DFT results

rev-vdW-DF2 run on Mg1 S2 Sn1 (space group P4mm, tetragonal), at 4 GPa finished: cell volume per atom = 22 Å³/atom
LDA run on Bi5 Sb3 (space group R3m, rhombohedral) (remark: without LO-TO splitting) finished: maximum zone-center phonon frequency (no LO-TO splitting) = 124 cm⁻¹
MACE-MPA-0 (machine-learned potential) run on Al1 Co1 Ni1 Ti1 (space group P4mm, tetragonal) finished: incompressibility = 166 GPa
SevenNet-l3i5 (machine-learned potential) run on Hg1 S2 Zn1 (space group P3m1, trigonal), +3% strain applied along the [11-20] axis finished: cell volume per atom = 24 Å³/atom
GGA-PBE run on InSb (indium monoantimonide) (space group Cmcm, orthorhombic) finished: cell volume per atom = 29 Å³/atom; vs experimental value: InSb (F-43m): volume = 33.98 Å³/atom (diffraction)
LDA run on S5 Se1 Sn6 (space group Amm2, orthorhombic), ε_biax = -1% in the (001) plane finished: E(ε) − E(0) = 2.152 meV atom⁻¹, mean in-plane stress (negative in compression) = -1.519 GPa
SevenNet-0 (machine-learned potential) run on Cu1 Gd2 S4 (space group I4/mmm, tetragonal) finished: lowest q = 0 optical phonon frequency ν_opt (minus sign if imaginary) = -108.0 cm⁻¹
r²SCAN run on Bi1 Cl12 Cs4 Ta1 (space group P-3m1, trigonal) (remark: doubtful: it includes the strain energy of another functional's geometry) finished: enthalpy of formation = -1.8 eV atom⁻¹